DFT results

crystal, space group, system, method, remark, result, lab value
hexagonal AgMnP, P-62m, -, MACE-MPA-0 (machine-learned potential), -, formation energy from the elements 0.11 eV per atom, -
antifluorite magnesium silicide, -, -, PBE, -, computed lowest direct band-gap energy E_dir 1.851 eV, smallest direct gap = 2.17 eV
CsCl-type TaRu, -, -, TPSS, -, density of electronic states g(E) within roughly 0.2 eV on either side of the Fermi level 1.473 states/eV per atom; mean magnitude of the group velocity on the Fermi surface 3.529 10⁵ m/s, -
monoclinic lanthanum disilicate, P2_1/m, -, r²SCAN, -, shortest Si nearest-neighbour distance 1.606 Å; longest Si–X distance (X = first-shell neighbor) 1.678 Å, -
Ge3Sn, P3m1, -, SCAN, -, mean atomic volume 25.8 A^3/atom, -
trigonal ordered MoSe1.5Te0.5, P3m1, +1.2% (0001) biaxial strain, GLLB-SC, doubtful, conduction-band effective mass 0.69 m0, -
hexagonal ordered InSe0.5S0.5, P-6m2, -, PET-OMAD-S+D3(BJ) (machine-learned potential), without LO-TO splitting, top zone-centre optical mode 283 cm⁻¹, -
NaInTe2, I4/mcm, -, PBEsol, -, conduction-band effective mass 0.21 m0, -
paraelectric hexagonal yttrium manganite, P6_3/mmc, AFM stacking of FM (0001) layers, PBEsol, -, computed bandgap 0.00 eV, "YMnO3 (hexagonal, P63cm): optical gap = 1.28 eV (single crystal, 298 K, absorption edge)"
tetragonal YSc2Ga2N5, I4mm, -, PET-MAD-S 1.6 (machine-learned potential), -, mean atomic volume 11.6 A^3/atom, -
tetragonal titanium oxyfluoride, P4/mmm, at p = 1.5 GPa, PBE, doubtful, hole eff. mass (directional harmonic avg.) 0.878 m0, -
baddeleyite-type titanium dioxide, P2_1/c, -1.5% (010) biaxial strain, revPBE, -, conduction-band effective mass 1.47 m0, "unstrained TiO2 (anatase, I41/amd): electron mass = 1 m_e (approximate)"
rhombohedral CdPbSTe, R3m, -, TPSS, -, formation energy from the elements -0.37 eV per atom, -
InS, P63/mmc, started as P63/mmc, r2SCAN+D3(BJ), -, computed bandgap 1.19 eV, "InS (orthorhombic, Pnnm): band gap = 2.11 eV (single crystal, 10 K, optical absorption)"
hexagonal Li2ZnTaO4, P-6m2, -, PET-OMat-S (machine-learned potential), -, mean atomic volume 11.4 A^3/atom, -
D1a WNi4, -, -, PBE, doubtful: it includes the strain energy of another functional's geometry, formation energy from the elements -0.10 eV per atom, -
orthorhombic Ba2SrTi3O9, Pmm2, -, SevenNet-0 (machine-learned potential), -, mean atomic volume 13.2 A^3/atom, -
orthorhombic ordered W0.6Mo0.4, Fmmm, -, PBE, -, density of electronic states g(E) within roughly 0.2 eV on either side of the Fermi level 0.543 states/eV per atom, -
tetragonal ordered HfGe0.5Si0.5O4, I-4m2, constrained to the Hf2SnSiO8 lattice, LAK, -, computed bandgap 5.17 eV, -
tetragonal Ba2ZrSnO6, P4/mmm, -, rigid-ion Morse (force field), -, C44 89.41 GPa; polycrystalline Poisson's ratio ν (Hill average) 0.254; longitudinal wave velocity of the polycrystalline aggregate 6.659 km/s; transverse elastic wave velocity in the polycrystal 3.824 km/s; elastic Debye temperature θ_D 519.6 K, -
orthorhombic CaAl2HfO6, Imm2, -, PBE, -, hole eff. mass (directional harmonic avg.) 1.189 m0, -
vacancy-ordered double perovskite cesium tellurium chloride, -, -2% (001) biaxial strain, r²SCAN, without LO-TO splitting, top zone-centre optical mode 282 cm⁻¹, "unstrained Cs2TeCl6 (Fm-3m): highest zone-centre phonon = 286 cm⁻¹ (powder, Raman)"
orthorhombic B3P2Sb, Imm2, -, PBE, -, mean atomic volume 13.7 A^3/atom, -
Pt3Fe, Pm-3m, on the lattice of Ni3Fe, PBE, -, average nearest-neighbor distance ⟨d_NN⟩ 2.504 Å; mean bond length between the Pt site and its 12 nearest neighbours 2.504 Å, -